Simulation summary

When monoclinic ordered In0.5Ga0.5SbSeTe2 [Pm] is calculated with r²SCAN+D3(BJ), the mean atomic volume is 28.9 Å³ per atom. We ran PBEsol on HSE06 bands + spin-orbit coupling on cubic InLiPdTi [F-43m] and found that its isotropic average of the electron mobility at T = 300 K is 46.19 cm² V⁻¹ s⁻¹ and its hole mobility μh at 300 K (averaged over directions) is 61.51 cm² V⁻¹ s⁻¹. We ran optB88-vdW on AgInSn2 [Pmm2] and found that its mean Fermi speed is 8.962 10⁵ m/s. We ran DFT-PBEsol on orthorhombic AgNb5 [Cmmm] (+1.5% uniaxial strain along [100]) and found that its lowest zone-center optical phonon frequency (negative if imaginary) is 93.84 cm^-1. We ran DFT-r2SCAN on monoclinic C4Ca3Rh [C2/m] and found that its lowest zone-center optical phonon frequency (negative if imaginary) is 65.21 cm^-1. We ran DFT-r2SCAN on MnPtF6 [R-3] (+3% uniaxial strain along [11-20]) and found that its net magnetic moment μ is 0.00 μB per atom. When TiV3Mo2C3 [P3m1] is calculated with DFT-HSE06 (remark: doubtful: it includes the strain energy of another functional's geometry), the formation energy per atom is -0.50 eV atom⁻¹. Experiment gives BaSi2 (phase not stated) a band gap of 1.3 eV (approximate value). When cubic BaSi2 [P4332] is calculated with SG4, the calculated electronic band gap is 0.00 eV. We ran DFT-PBEsol on Ni2GeO4 [Fd-3m] (at 12 GPa) and found that its mean atomic volume is 9.3 Å³ per atom. When tetragonal BrCd2ClCs2F4 [I4mm] is calculated with vdW-DF3-opt2, the mean atomic volume is 25.8 Å³ per atom. We ran rev-vdW-DF2 on tetragonal Cu2HgPbTe4 [I-42m] and found that its formation energy per atom is -0.05 eV atom⁻¹. We ran DFT-HSE06 on monoclinic AlGa5NP5 [Cm] and found that its calculated electronic band gap is 0.55 eV. Measurements on unstrained MgTe (P63mc) find a volume of 32.42 Å³/atom (diffraction). We ran PET-OMat-S+D3(BJ) (machine-learned potential) on MgTe [R-3m] (-2% uniaxial strain along [11-20]) and found that its mean atomic volume is 31.5 Å³ per atom. We ran GLLB-SC on rhombohedral ordered Ba0.5Sr0.5HfO3 [R3] and found that its calculated minimum vertical band gap is 8.172 eV. We ran DFT-PBEsol on Nb2V3Al [R-3m] and found that its lowest zone-center optical phonon frequency (negative if imaginary) is 140.5 cm^-1. When chalcopyrite-type P2SnZn is calculated with GAM, the mean atomic volume is 23.3 Å³ per atom. We ran DFT-HSE06 on tetragonal Fe5S4 [I4/m] and found that its maximum local spin moment is 3.409 Bohr magnetons. When orthorhombic AgCl3Li2 [Immm] is calculated with DFT-HSE06, the mass per unit volume is 3.236 g/cm3, the average nearest-neighbor distance is 2.460 Å, the cell length a is 3.682 Å, the b lattice parameter is 5.145 Å and the avg. NN distance at the Ag site (8 neighbors) is 3.050 Å. When monoclinic S3Se2Sn3Te [Cm] is calculated with rVV10, the K0 is 34 GPa. We ran DFT-HSE06 on A15 AsV3 and found that its lowest zone-center optical phonon frequency (negative if imaginary) is 157.0 cm^-1. When rhombohedral Al3B2Ga2Sb7 [R3m] is calculated with PET-OMat-S (machine-learned potential), the mean atomic volume is 26.8 Å³ per atom. We ran OFR2 on cubic AlBaNbO6Sr [F-43m] (remark: doubtful) and found that its hole conductivity effective mass (directional harmonic mean) is 1.178 m_0. When rhombohedral FeMn3Ti2 [R-3m] (on the lattice of Sc2Mn3Fe) is calculated with SevenNet-0 (machine-learned potential), the lowest zone-center optical phonon frequency (negative if imaginary) is 90.20 cm^-1. We ran N12 on triclinic AsBi2InO16Ta4 [P1] and found that its average high-frequency dielectric constant is 5.567 and its static refractive index n(0) averaged over directions is 2.360.